| Formula | Space group | System | Theory | Remark | Work function Φ [eV] | experimental value |
|---|---|---|---|---|---|---|
| hcp elemental ruthenium | - | (0001)-oriented surface, film thickness 12.7 Å | MS2 | - | 5.06 | work function 5.4 eV ((0001) face) |
| RuCoGeSi | P21 | (001) surface, 14.1 Å film | DFT (LDA) | doubtful | 4.74 | - |
| CrSn2 | - | thin (0001)-oriented layer, around 7 Å in thickness | DFT (PBEsol) | - | 4.21 | - |
| C2TaV | R-3m, no. 166 | (11-20)-oriented surface, film thickness 4.6 Å | BLYP | - | 3.60 | - |
| W | Im-3m | (111) surface, 10.0 Å film | r²SCAN+rVV10 | - | 4.37 | work function 4.4 eV (bcc, single crystal, (111) face, thermionic emission) |
| orthorhombic Ni3Sn2 | - | (100)-oriented surface, film thickness 14.1 Å | DFT (LDA) | - | 4.70 | - |
| CHf4N2 | I-4m2, no. 119 | (100)-oriented surface, film thickness 9.0 Å | DFT (PBE) | - | 2.96 | - |
| CrHfN3Ti | Imm2, no. 44 | (010)-oriented surface, film thickness 8.6 Å | r²SCAN+rVV10 | - | 2.86 | - |
| NbS2Se2W | Cm, no. 8 | isolated sheet, 3-layer | DFT (PBEsol) | doubtful | 5.49 | - |
| HfNbSe4 | - | sheet | DFT (PBEsol) | - | 5.06 | - |
| Ge2Ni2Y | I4/mmm, no. 139 | (100)-oriented surface, film thickness 6.1 Å | DFT (PBE) | - | 4.15 | - |
| cubic scandium(III) nitride | - | (001)-oriented surface, film thickness 13.4 Å | DFT (PBEsol) | - | 3.59 | - |
| BeOs2Si | - | (110) film, about 8 Å thick (on the ordered crystal's own axes), with Cd for the outermost Be | vdW-DF-cx | - | 4.54 | - |
| AlAu | - | thin (100)-oriented layer, thickness ≈ 13 Å, Pb substituted for the outermost Al | DFT (PBEsol) | - | 4.06 | - |
| palladium monosilicide | P213, no. 198 | (001)-oriented surface, film thickness 4.9 Å | DFT (PBEsol) | - | 4.73 | - |
| geversite (platinum diantimonide) | - | (111)-oriented surface, film thickness 3.7 Å | DFT (PBE) | - | 4.30 | - |
| carbon | R-3m, no. 166 | isolated sheet, 1-layer-thick film | hybrid DFT (HSE06) | doubtful | 4.29 | C (graphene, P63/mmc): work function 4.34 eV (monolayer, film) |
| AuCuSn2 | P-6m2 | (11-20) surface, 10.8 Å film | DFT (PBE) | - | 4.28 | - |
| Mo2W3 | C2/m, no. 12 | (100)-oriented surface, film thickness 6.4 Å | DFT (LDA) | - | 4.64 | - |
| titanium monosilicide | Cmmm, no. 65 | (100)-oriented surface, film thickness 7.2 Å | DFT (PBEsol) | - | 3.95 | - |
| carborundum | P3m1, no. 156 | (11-20)-oriented surface, film thickness 7.7 Å | DFT (PBE) | - | 4.87 | SiC (phase not stated): work function 3.5 eV (thermionic emission) |
| L12 Co3Ta | Pm-3m, no. 221 | (111)-oriented surface, film thickness 6.2 Å | DFT (PBEsol) | - | 5.05 | - |
| tetragonal LaC2 | I4/mmm | (001) surface, 13.1 Å film | DFT (PBE) | - | 3.95 | - |
| GeNi2Si | Pmn21, no. 31 | (100)-oriented surface, film thickness 10.2 Å | DFT (PBEsol) | - | 4.81 | - |